Crystal	Symmetry	System	lab value	Functional	Remark	Result
KHgBr$_3$	R3c, rhombohedral	-	-	revPBE+D3(BJ)	-	electron band mass 0.36 m_0
Ge$_2$Ga$_2$Te$_5$	P$\bar{3}$m1, trigonal	-2.4% biaxial strain in the (0001) plane	-	r2SCAN+rVV10	-	out-of-plane strain normal to (0001) 2.017 %
rhombohedral lanthanum aluminate	R$\bar{3}$c, rhombohedral	+2% biaxial strain in the (0001) plane	-	DFT (LDA)	-	out-of-plane strain normal to (0001) -0.938 %
W3MoO12	Pmm2	-0.8% biaxial strain in the (001) plane	-	HSE06@PBE	-	calculated E$_{gap}$ 1.98 eV
VNbC$_2$	Fd$\bar{3}$m, cubic	-	-	PET-OMAD-S (machine-learned potential)	-	shear modulus (VRH average) 155.9 GPa; VRH Young's modulus 395.5 GPa; Γ-point frequency of the computational cell's topmost phonon branch 690.8 cm⁻¹; configurational energy (R$\bar{3}$m ordering taken as zero) -0.216 meV atom⁻¹; Poisson's ratio (Voigt–Reuss–Hill average) 0.268; polycrystalline longitudinal sound velocity 8.364 km/s
TaMoC$_2$	P$\bar{6}$m2, hexagonal	on the lattice of TaNbC2	-	DFT-PBEsol	-	near-Fermi-level density of states (DOS, window half-width ≈ 0.2 eV) 0.463 states/eV per atom; average Fermi velocity 5.494 10⁵ m/s
Ca$_2$TiZrO$_6$	P4/mmm, tetragonal	at 2 GPa	-	rigid-ion Morse (force field)	-	atomic volume 12.6 Å³ per atom
Li$_2$MnN$_2$	P$\bar{3}$m1, trigonal	+1.5% uniaxial strain along [1-100]	-	PET-OMat-S (machine-learned potential)	-	E$_{strained}$ − E$_{unstrained}$ 1.823 meV atom⁻¹; uniaxial stress (tension positive) 4.601 GPa
Ti2SSe3	-	sheet, -1.5% uniaxial strain in its plane, at right angles to a shortest lattice vector	-	DFT (LDA)	-	E$_{strained}$ − E$_{unstrained}$ 2.063 meV atom⁻¹; uniaxial stress (tension positive) -0.972 N/m
FePtNi$_6$	Pmm2, orthorhombic	+2% biaxial strain in the (010) plane	-	DFT-PBE	-	calculated E$_{gap}$ 0.00 eV
rhombohedral silver bismuth selenide	-	+2.4% uniaxial strain along [11-20]	-	DFT-PBEsol	-	lowest ω$_{opt}$(Γ) (< 0 if imaginary) 63.14 cm⁻¹
Zr$_6$MnTe$_2$	P$\bar{6}$2m, hexagonal	+1.5% biaxial strain in the (10-10) plane	-	DFT-PBE	-	net spin moment 0.19 μB per atom
YSc$_2$N$_3$	I4/mmm, tetragonal	-	-	PET-OMat-S (machine-learned potential)	-	lowest ω$_{opt}$(Γ) (< 0 if imaginary) 111.4 cm⁻¹
GaAl$_2$BN$_4$	Pm, monoclinic	-	-	DFT-r2SCAN	-	lowest ω$_{opt}$(Γ) (< 0 if imaginary) -172.3 cm⁻¹
TaPtAs$_2$Br$_2$	Pm, monoclinic	-	-	PBE+D3(BJ)	-	near-Fermi-level density of states (DOS, window half-width ≈ 0.2 eV) 0.366 states/eV per atom
Rh3Si2	P-3m1	+2% biaxial strain in the (0001) plane, other dimensions held	-	MACE-MPA-0 (machine-learned potential)	without LO-TO splitting	highest-frequency Γ mode without LO–TO splitting 301 cm⁻¹
diopside (calcium magnesium metasilicate)	-	+0.75% uniaxial strain along [010]	-	DFT-PBE	-	E$_{strained}$ − E$_{unstrained}$ 0.250 meV atom⁻¹; uniaxial stress (tension positive) 1.010 GPa
Ni$_2$Ga$_6$B$_4$O$_{17}$	Cm, monoclinic	-	-	PBE+U	-	largest atomic spin magnetic moment 1.800 μB
Sr$_4$Er$_2$Co$_6$O$_{13}$	Fmmm, orthorhombic	-	-	PBE+U	-	atomic volume 13.7 Å³ per atom
Al3BN4	P3m1	at 2 GPa	-	DFT (LDA)	-	calculated E$_{gap}$ 4.56 eV
cubic strontium titanate	-	at 20 GPa	SrTiO3 (Pm-3m) at ambient pressure: volume = 11.85 Å³/atom (diffraction)	DFT (LDA)	-	atomic volume 10.6 Å³ per atom
ZrCo$_6$Ge$_6$	P6/mmm, hexagonal	+3% biaxial strain in the (0001) plane, other dimensions held	-	DFT-PBEsol	-	near-Fermi-level density of states (DOS, window half-width ≈ 0.4 eV) 0.848 states/eV per atom
Pb$_2$HgZnS$_4$	Cm, monoclinic	-	-	DFT-PBEsol	-	directionally averaged hole effective mass (harmonic mean) 1.051 m_0
protoenstatite (magnesium metasilicate)	-	-1.2% biaxial strain in the (001) plane	unstrained MgSiO3 (Pbcn): volume = 10.75 Å³/atom (diffraction)	rigid-ion Morse (force field)	-	atomic volume 10.8 Å³ per atom
Si7C6Ge	R3m	at 2 GPa	-	rev-vdW-DF2	-	calculated E$_{gap}$ 0.00 eV
InGaS$_2$	-	freestanding sheet, -1.5% biaxial strain in its plane	-	DFT-r2SCAN	-	E$_{strained}$ − E$_{unstrained}$ 4.637 meV atom⁻¹; average in-plane stress (tensile positive) -1.586 N/m
bct Sn	I4/mmm	-	a = 3.182, c = 5.831 Å (diffraction); Sn (white tin (tetragonal), I41/amd): density = 7.31 g/cm³	DFT-PBE	-	mass per unit volume 7.075 g/cm3; mean NN distance 3.333 Å; a-axis length 4.067 Å; c-axis lattice parameter 3.369 Å; shortest interatomic distance involving Sn 3.333 Å
Sb$_2$STe$_2$	-	freestanding sheet, +2.25% biaxial strain in its plane	-	HSE06@PBE	doubtful	E$_{vac}$ − E$_{VBM}$ 6.00 eV
Zn$_2$SeTe	Pmn2$_1$, orthorhombic	-	-	DFT-r2SCAN	-	atomic volume 25.6 Å³ per atom
VAl$_5$	R$\bar{3}$c, rhombohedral	-1% biaxial strain in the (0001) plane	-	DFT-PBE	-	calculated E$_{gap}$ 0.00 eV
FePS$_3$ (iron phosphorus trisulfide)	-	freestanding sheet	-	HSEsol	-	largest atomic spin magnetic moment 3.499 μB
Al$_2$PAs	P3m1, trigonal	-4.5% biaxial strain in the (11-20) plane	-	DFT-PBEsol	doubtful	static k value 11.3